Simulation summary

| Formula | Symmetry | Case | Method | Volume per atom [A^3/atom] | measured |
|---|---|---|---|---|---|
| AuP$_2$Cl | Cmcm | at p = 1.5 GPa | DFT-PBE | 21 | - |
| ordered SrTe$_{0.75}$Se$_{0.25}$ | Pm$\bar{3}$m | - | DFT-PBEsol | 35 | - |
| Al$_3$B$_4$N$_7$ | Cm | at p = 8 GPa | r2SCAN+rVV10 | 9 | - |
| ScTaNb$_2$Mn$_2$ | Imm2 | - | SevenNet-0 (machine-learned potential) | 17 | - |
| zinc-blende SnC | F-43m | - | PBE+rVV10L | 16 | - |
| Mn$_3$ZnF$_8$ | P$\bar{4}$2m | - | SevenNet-0 (machine-learned potential) | 12 | - |
| K$_2$Sn$_2$AsSb | P3m1 | - | PET-OMAD-S+D3(BJ) (machine-learned potential) | 31 | - |
| ordered Sn$_{0.125}$Si$_{0.875}$C | R3m | +1% [11$\bar{2}$0] uniaxial strain | DFT-PBE | 11 | - |
| Li$_2$AuBi | F$\bar{4}$3m | - | AM05 | 19 | volume 18.38 Å³/atom (diffraction) |
| Ru$_2$PtAg | P3m1 | - | PET-MAD-S 1.6 (machine-learned potential) | 15 | - |
| ordered In$_{0.5}$Ga$_{0.5}$N | P3m1 | +3% equibiaxial strain in (11$\bar{2}$0) | DFT-PBEsol | 14 | - |
| B3N2P | Imm2 | -1.6% uniaxial strain along [100] | DFT (LDA) | 7 | - |